Calculations on the Ta_{Mo} defect in WMoSi2 (P4mm, no. 99) (1 in 8) with r2SCAN meta-GGA yield a lattice constant a of 3.180 Å, a lattice constant c of 5.552 Å, a mean distance from the doped site to its 14 nearest neighbours of 2.849 Å and a change in volume per atom of 0.614 %.

With r2SCAN meta-GGA, we obtain for the As_{S} defect (site 1 of 5) in Cd5ZnS5Se (Cm, no. 8) (20% As) a lattice constant a of 15.57 Å, a lattice constant b of 3.994 Å, a lattice constant c of 10.10 Å, a mean distance from the doped site to its 4 nearest neighbours of 2.587 Å and a change in volume per atom of 1.652 %.

With GGA-PBEsol, we obtain for MnFe2CoNi2 (P4/mmm, no. 123) a lattice constant a of 2.438 Å, a lattice constant c of 10.62 Å, a density of 9.027 g/cm³, a mean distance to the nearest neighbour of 2.438 Å and a shortest distance between two atoms of 2.438 Å.

Calculations on As substituting for S (next to 3 Sn) in ZrSn3S4Se4 (C2/m) (12.5% As) with r2SCAN meta-GGA yield a lattice constant a of 13.25 Å, a lattice constant b of 7.521 Å, a lattice constant c of 7.738 Å, a mean distance from the doped site to its 3 nearest neighbours of 2.701 Å and a change in volume per atom of 0.848 %.

Calculations on a film with its surfaces parallel to the (0001) planes of TaNb2Co9 (about 12 Å thick (on the ordered crystal's own axes)) with GGA-PBEsol yield a lattice constant a of 5.092 Å, a mean distance to the nearest neighbour of 2.468 Å and a height between the outermost atoms of 10.27 Å.

Calculations on the Ga_{Ni} defect (site 5 of 5) in MnFe2Pt2Ni5 (P4mm, no. 99) (10% Ga) with GGA-PBEsol yield a lattice constant a of 2.629 Å, a lattice constant c of 17.41 Å, a mean distance from the doped site to its 12 nearest neighbours of 2.618 Å and a change in volume per atom of 1.291 %.

With r2SCAN meta-GGA, we obtain for Br substituting for Cl in In4ClI3 (Cmmm) (1 in 4) a lattice constant a of 9.630 Å, a lattice constant b of 13.70 Å, a lattice constant c of 4.867 Å, a mean distance from the doped site to its 6 nearest neighbours of 3.361 Å and a change in volume per atom of 0.604 %.

With r2SCAN meta-GGA, we obtain for Zr6CoSi2 (P31m, no. 157) a lattice constant a of 7.548 Å and a lattice constant c of 3.498 Å.

Calculations on the As_{Ge} defect in BaPdSiGe2 (I4mm, no. 107) (1 in 10) with r2SCAN meta-GGA yield a lattice constant a of 4.552 Å, a lattice constant c of 10.17 Å, a mean distance from the doped site to its 4 nearest neighbours of 2.622 Å and a change in volume per atom of 0.077 %.

With r2SCAN meta-GGA, we obtain for Zr8C3N2 (C2/m, no. 12) a lattice constant a of 11.43 Å, a lattice constant b of 6.596 Å and a lattice constant c of 5.746 Å.

Calculations on Co4B6O13 (I-43m) with r2SCAN meta-GGA (remark: not the ground state) yield a lattice constant a of 7.466 Å. In experiments on Co4B6O13 (I-43m), a = 7.482 Å (diffraction).

With rVV10, we obtain for the In_{V} defect in Hf2VTe6 (P-1, no. 2) (1 in 4) a lattice constant a of 3.944 Å, a lattice constant b of 8.268 Å, a lattice constant c of 9.182 Å, a mean distance from the doped site to its 6 nearest neighbours of 3.023 Å and a change in volume per atom of 1.924 %.

Calculations on Ir2CoAl (P3m1) with GGA-PBEsol yield a lattice constant a of 2.710 Å, a lattice constant c of 8.232 Å, a density of 14.91 g/cm³, a mean distance to the nearest neighbour of 2.514 Å and a shortest distance between two atoms of 2.459 Å.

Calculations on the K_{Sr} defect in SrCa2WN4 (Pmn21, no. 31) (1 in 4) with r2SCAN meta-GGA yield a lattice constant a of 7.886 Å, a lattice constant b of 6.379 Å, a lattice constant c of 5.637 Å, a mean distance from the doped site to its 5 nearest neighbours of 2.831 Å and a change in volume per atom of 1.203 %.

Calculations on Pb substituting for Ag in SrLa2Ag2Al7 (C2/m) (1 in 6) with r2SCAN meta-GGA yield a lattice constant a of 9.981 Å, a lattice constant b of 5.760 Å, a lattice constant c of 9.669 Å, a mean distance from the doped site to its 6 nearest neighbours of 2.918 Å and a change in volume per atom of 1.812 %.

Calculations on Sn substituting for In in Hf10In3Sb3 (P-62m) (1 in 6) with r2SCAN meta-GGA yield a lattice constant a of 8.402 Å, a lattice constant c of 5.692 Å, a mean distance from the doped site to its 11 nearest neighbours of 3.054 Å and a change in volume per atom of -0.034 %.

With r2SCAN meta-GGA, we obtain for Rb2PdI6 (I4/m) a lattice constant a of 7.787 Å and a lattice constant c of 11.91 Å.

With r²SCAN+D3(BJ), we obtain for AgSCO3F3 (R-3, no. 148) a lattice constant a of 5.149 Å, a lattice constant c of 32.55 Å, a density of 3.426 g/cm³, a mean distance to the nearest neighbour of 1.516 Å and a mean spacing of the layers of 10.85 Å. Measurements on it find a = 5.312 Å (diffraction).

Calculations on the As_{S} defect (site 1 of 2) in SnHgS2 (P3m1, no. 156) (1 in 18) with r2SCAN meta-GGA yield a lattice constant a of 3.672 Å, a lattice constant c of 9.526 Å, a mean distance from the doped site to its 3 nearest neighbours of 2.642 Å and a change in volume per atom of -0.977 %.

With r2SCAN meta-GGA, we obtain for the Si_{As} defect (site 2 of 4) in Ga3Al4N3As4 (Imm2, no. 44) (12.5% Si) a lattice constant a of 3.597 Å, a lattice constant b of 3.626 Å, a lattice constant c of 36.22 Å, a mean distance from the doped site to its 4 nearest neighbours of 2.383 Å and a change in volume per atom of -0.084 %.

Calculations on Ti4Mo (I4/m, no. 87) with r2SCAN meta-GGA yield a lattice constant a of 7.247 Å, a lattice constant c of 3.202 Å, a density of 5.677 g/cm³, a mean distance to the nearest neighbour of 2.661 Å and a shortest distance between two atoms of 2.661 Å.

With HSE06 hybrid DFT, we obtain for RbCu2VS4 (Ama2) a lattice constant a of 7.525 Å, a lattice constant b of 18.60 Å and a lattice constant c of 5.443 Å. In the lab, it shows a = 7.382, b = 18.187, c = 5.413 Å (293 K, diffraction, on the paper's own axes).

Calculations on the P_{B} defect (6-fold site) in MgB4 (Pnma, no. 62) (1 in 32) with r2SCAN meta-GGA (remark: doubtful) yield a lattice constant a of 5.495 Å and a lattice constant c of 7.490 Å.

Calculations on Sc4SbTe4 (C2/m) with r2SCAN meta-GGA yield a lattice constant a of 13.81 Å, a lattice constant b of 4.140 Å, a lattice constant c of 10.19 Å, a density of 5.347 g/cm³, a mean distance to the nearest neighbour of 2.914 Å and a β of the conventional cell of 120.1 °.